Crystal, Space group, System, experimental value, Functional, Result
hcp Pb, P63/mmc, starting from the C2/m structure, "a = 3.48, c = 5.59 Å (diffraction); Pb (Fm-3m): density = 11.34 g/cm³ (at STP)", GGA-PBEsol, density 11.58 g/cm³; mean distance to the nearest neighbour 3.465 Å; lattice constant a 3.465 Å; lattice constant c 5.715 Å; shortest distance from Pb to another atom 3.465 Å
LaY3Fe4C4, I4mm, -, -, DFT-LDA, density of states within about 0.4 eV of the Fermi level 0.826 states/eV per atom
In2 O4 Sr1, Pnma, +1.2% axial strain in the [001] direction, -, r²SCAN, longest distance from In to its first shell of neighbours 2.239 Å
GaAlN2, P-4m2, -, -, r²SCANh, computed smallest direct gap 3.976 eV